B1 SrO | Boltzmann equation in r²SCAN | share of the lattice thermal conductivity that is tunnelling between modes in r2SCAN at 300 K: 0.82 % | ratio of the best direction's lattice thermal conductivity to the worst's at 300 K by the Boltzmann equation in r2SCAN: 1.00 | lattice thermal conductivity in its worst direction at 300 K by the Boltzmann equation in r2SCAN: 13.47 W/(m K) | mean width of the phonons, as a share of their frequency, in r2SCAN at 300 K: 2.9 % | mean lattice thermal conductivity at 300 K by the Boltzmann equation in r2SCAN: 13.47 W/(m K) [expt.: thermal conductivity = 12 W/(m K) (300 K)]
GaSiO₃ (P3̄1m, No. 162), temperature: 300 | HSE06 | lattice thermal conductivity along c at 300 K by the Boltzmann equation in HSE06: 28.23 W/(m K)
Mg3Se4O10Cl2 (C2/m) | r²SCAN+U | bulk modulus: 42 GPa
Sc₃Sb₂Te (I4/mmm, No. 139) | r2SCAN | energy of formation: -1.2 eV per atom
Lu₃PtAl₃Ge₂ (P6̄2m, No. 189) | r2SCAN | density: 9.35 g/cm³ | energy above competing phases: -31 meV/atom | cohesive energy: 5.08 eV/atom | states at Fermi level: 0.38 per eV per atom
Bi2FeO6 (P-1), temperature: 300 | Boltzmann equation in r²SCAN | mean width of the phonons, as a share of their frequency, in r2SCAN at 300 K: 3.3 % | share of the lattice thermal conductivity that is tunnelling between modes at 300 K by the Boltzmann equation in r2SCAN: 12.85 %
LaAgMg₂F₈ (I4/mmm, No. 139) | r2SCAN | density: 4.91 g/cm³ | energy above competing phases: 203 meV/atom | cohesive energy: 4.85 eV/atom
BaCa2Sb2 (P-3m1) | r²SCAN+rVV10 | energy of formation: -1.3 eV per atom